Simulation summary

## β-BFO (Pnma)
r²SCAN+U results
bulk modulus K: 181 GPa
experiment: BiFeO3 (R3c): bulk modulus = 100 GPa (powder, synchrotron XRD in a diamond anvil cell at room temperature)

## GeSb2Se6 (P1)
r²SCAN+rVV10 results
E_f: -0.20 eV atom⁻¹

## copper(II) molybdate (CuMoO4) (P2_1)
r²SCAN+U results
remark: not an altermagnet
degree of spin polarisation of a current flowing in the best direction: 0.00 %
maximum altermagnetic spin splitting: 0.00 eV
average AM spin splitting: 0.000 eV

## NiIrCl5 (C2/m)
r²SCAN+U+rVV10 results
calculated lowest direct bandgap: 1.90 eV

## MgTa2N4 (Cc)
B3LYP results
calculated energy band gap: 2.96 eV

## KLaSi (Pnma)
r2SCAN results
E_f: -0.32 eV atom⁻¹

## Ag(HF)(NO3) (P2_12_12_1), (111)-oriented surface
r2SCAN results
remark: perhaps lowered by a distortion
surface energy per unit area: 0.20 J/m²

## MnFe6In4GaO18 (Pnnm)
r²SCAN+U+rVV10 results
mass per unit volume: 5.91 g/cc
formation energy ΔEcp relative to the most competing phases: 48 meV atom⁻¹